Task: estimate the LDA (VWN) result for Ga4Te3S [P3m1] (remark: doubtful).
Answer: electron band mass 0.28 m_e

Experimentally, unstrained SiO2 (P42/mnm) has an optical gap of 8.75 eV (single crystal, 290 K, optical absorption threshold).
Task: estimate the r2SCANh result for α-cristobalite silicon dioxide [P4_12_12] (under +2.25% shear between [110] and [001]).
Answer: computed minimum direct band gap 7.131 eV

Task: estimate the PBE result for BaCaMg4As4 [P2/m] (remark: doubtful: it includes the strain energy of another functional's geometry).
Answer: E_form -0.9 eV per atom

Q: What does PBE give for an isolated sheet of VSn2PtS8?
A: The total magnetic moment per atom is 0.1 μB/atom.